- CoPt4Ni8 [C2/m]: EAM (force field) bulk modulus 205 GPa
- GaCu2Mn [No. 225], initial space group I4/mmm: DFT (PBEsol) bulk modulus 141 GPa
- Pt7Ru2 [No. 162]: DFT (PBEsol) bulk modulus 300 GPa
- Sr2SI2 [No. 166]: r²SCAN+D3(BJ) bulk modulus 19 GPa
- LiAu5 [No. 189]: DFT (PBEsol) bulk modulus 139 GPa
- AlAg2Ti [No. 123]: r2SCAN meta-GGA bulk modulus 115 GPa
- SrPd2GaAl [I-4m2]: HSE06 hybrid DFT bulk modulus 72 GPa
- Co5NiMoTi [No. 25]: EAM (force field) bulk modulus 148 GPa
- Zn2Mn [No. 31]: SevenNet-l3i5 (machine-learned potential) bulk modulus 93 GPa
- Ni4Fe3Co [No. 123]: EAM (force field) bulk modulus 149 GPa
- Sr4SbAsBr2 [I-4m2]: r2SCAN meta-GGA bulk modulus 28 GPa
- Hf3Ta2AlC2 [P3m1]: PET-OMat-S (machine-learned potential) (remark: doubtful: the cell is unstable against strain in DFT) bulk modulus 147 GPa
- Ni2CuAl3 [P3m1], on the lattice of Ni2AgAl3: r2SCAN meta-GGA bulk modulus 94 GPa
- KScTe2 [P63/mmc]: r2SCAN meta-GGA bulk modulus 33 GPa
- V2MoO8 [P1], P1 order: MACE-MPA-0 (machine-learned potential) bulk modulus 70 GPa
- zinc-blende MnTe: DFT (PBEsol) (remark: not the ground state) bulk modulus 32 GPa; vs measured: MnTe (F-43m): bulk modulus = 37 GPa (film, from Brillouin-scattering elastic constants)
- HfTaCr2C4 [No. 10]: HSE06 hybrid DFT (remark: not the ground state) bulk modulus 250 GPa
- Al4Co3Ag [No. 123]: PET-OMat-S (machine-learned potential) bulk modulus 138 GPa
- Al3Ga3P4N2 [No. 156]: HSE06 hybrid DFT bulk modulus 108 GPa
- Hf3WCo2Ge3 [Amm2]: SevenNet-0 (machine-learned potential) (remark: doubtful: it relaxed to a cell whose proportions differ from the given one's by over 8%) bulk modulus 173 GPa
- Pd3HfTe2Se6 [No. 1]: PET-OMAD-S (machine-learned potential) bulk modulus 51 GPa
- Zn4AuLi3Pd4Ba4 [No. 160]: PET-OMat-S (machine-learned potential) bulk modulus 37 GPa
- CsCl-type UAs: MACE-MPA-0 (machine-learned potential) bulk modulus 103 GPa; vs measured: bulk modulus = 121.6 GPa (8-coordinate, high-pressure phase)
- Bi2PdZr6 [No. 189]: DFT (PBEsol) bulk modulus 117 GPa
- Ag2Ni [P-3m1]: SOGGA11 bulk modulus 101 GPa
- CrTa11 [No. 65]: PET-OMat-S (machine-learned potential) bulk modulus 189 GPa
- LiZnSeH [R-3m]: PET-OMAD-S (machine-learned potential) bulk modulus 35 GPa
- VMoSi [No. 62]: PET-OMat-S (machine-learned potential) bulk modulus 210 GPa
- Ni2PtCo3W2 [No. 25]: MACE-MPA-0 (machine-learned potential) bulk modulus 250 GPa
- NiCs2H5 [No. 123]: r2SCAN meta-GGA bulk modulus 20 GPa
- Bi2ScSb [No. 36]: MACE-MPA-0 (machine-learned potential) (remark: doubtful: it relaxed to a cell whose proportions differ from the given one's by over 8%) bulk modulus 45 GPa
- B2 RuAl [Pm-3m]: PET-OMAD-S (machine-learned potential) bulk modulus 205 GPa; vs measured: bulk modulus = 208 GPa (polycrystal, experimental column of Table 8)